Q: What does DFT-r2SCAN give for LaKSiS4 (space group P2_1, no. 4)?
A: The cell volume per atom is 26.3 Å^3/atom.

Task: estimate the r2SCAN+rVV10 result for IrAs (space group F-43m, no. 216).
Answer: cell volume per atom 20.2 Å^3/atom

Q: What does r2SCAN+rVV10 give for GaIrS3 (space group Cmc21)?
A: The cell volume per atom is 18.6 Å^3/atom.

Q: What does r2SCAN+U give for Fe5SiO8 (space group R3m, no. 160)?
A: The cell volume per atom is 10.4 Å^3/atom.

Q: What does DFT-PBEsol give for BeIrTa (space group Pnma, no. 62)?
A: The cell volume per atom is 13.1 Å^3/atom.

Q: What does DFT-PBE give for PbCaBa2H2 (space group Cmcm, no. 63)?
A: The cell volume per atom is 30.0 Å^3/atom.

Task: estimate the r2SCAN+rVV10 result for Rb2Cr3Te2S2 (space group Fmm2).
Answer: cell volume per atom 27.7 Å^3/atom

Q: What does DFT-PBE give for sodium cuprate(III) (space group C2/m, no. 12)?
A: The cell volume per atom is 12.2 Å^3/atom.
In experiments on NaCuO2 (C2/m), the volume is 11.45 Å³/atom (diffraction).

Q: What does r2SCAN+rVV10 give for KPbBr3 (space group Cmcm)?
A: The cell volume per atom is 33.9 Å^3/atom.

Q: What does DFT-r2SCAN give for Ag2F5 (space group P4/m, no. 83)?
A: The cell volume per atom is 18.5 Å^3/atom.
Experiment gives Ag2F5 (P-1) a volume of 13.96 Å³/atom (diffraction).

Task: estimate the r2SCAN+rVV10 result for RuCl2F (space group Immm, no. 71).
Answer: cell volume per atom 18.9 Å^3/atom

Task: estimate the r2SCAN+rVV10 result for Os4YP12 (space group Im-3, no. 204).
Answer: cell volume per atom 15.4 Å^3/atom

Q: What does DFT-r2SCAN give for Ga2MnCaGe (space group P4/nmm, no. 129)?
A: The cell volume per atom is 19.5 Å^3/atom.

Q: What does DFT-r2SCAN give for SnRh4Mn2Ge (space group P4/nmm, no. 129)?
A: The cell volume per atom is 14.5 Å^3/atom.

Task: estimate the DFT-PBE result for RuSc2Si (space group Fm-3m, no. 225).
Answer: cell volume per atom 17.0 Å^3/atom

Task: estimate the DFT-r2SCAN result for HgPtBa (space group Pnma, no. 62).
Answer: cell volume per atom 26.8 Å^3/atom

Task: estimate the DFT-r2SCAN result for PtPd2F6 (space group P4_2/mnm, no. 136).
Answer: cell volume per atom 14.3 Å^3/atom

Task: estimate the r2SCAN+rVV10 result for PbTlCsO4 (space group P2/m, no. 10).
Answer: cell volume per atom 19.9 Å^3/atom

Q: What does DFT-r2SCAN give for Ga2NiLi3 (space group P3m1, no. 156)?
A: The cell volume per atom is 13.1 Å^3/atom.

Task: estimate the r2SCAN+rVV10 result for Ni4GdP2 (space group P4_2/mnm, no. 136).
Answer: cell volume per atom 12.7 Å^3/atom

Q: What does DFT-r2SCAN give for BaSr3Ag (space group Amm2)?
A: The cell volume per atom is 49.5 Å^3/atom.

Task: estimate the r2SCAN+rVV10 result for Bi2Se2S (space group Pnma).
Answer: cell volume per atom 27.5 Å^3/atom

Q: What does DFT-r2SCAN give for Co3NbB2 (space group P6/mmm, no. 191)?
A: The cell volume per atom is 9.7 Å^3/atom.

Task: estimate the DFT-r2SCAN result for dibarium ferrite (space group Cm, no. 8).
Answer: cell volume per atom 16.1 Å^3/atom

Q: What does DFT-r2SCAN give for Zr5Si3C (space group P63/mcm)?
A: The cell volume per atom is 17.3 Å^3/atom.

Task: estimate the DFT-r2SCAN result for V2YK2RbO8 (space group P-3m1, no. 164).
Answer: cell volume per atom 16.6 Å^3/atom

Q: What does DFT-PBE give for BeLiNaCl4 (space group Ama2, no. 40)?
A: The cell volume per atom is 22.6 Å^3/atom.

Q: What does DFT-r2SCAN give for Ni2CoMgB2 (space group P6_2, no. 171)?
A: The cell volume per atom is 9.7 Å^3/atom.

Task: estimate the DFT-r2SCAN result for orthorhombic yttrium trifluoride.
Answer: cell volume per atom 12.0 Å^3/atom
Measurements on it find a volume of 11.96 Å³/atom (diffraction).

Q: What does DFT-r2SCAN give for AgCu2K3P2 (space group C2/m, no. 12)?
A: The cell volume per atom is 24.1 Å^3/atom.

Task: estimate the DFT-r2SCAN result for Mn2ZnBa3O6 (space group C2, no. 5).
Answer: cell volume per atom 17.0 Å^3/atom

Q: What does DFT-r2SCAN give for Ba2Mg17 (space group R-3m)?
A: The cell volume per atom is 26.6 Å^3/atom.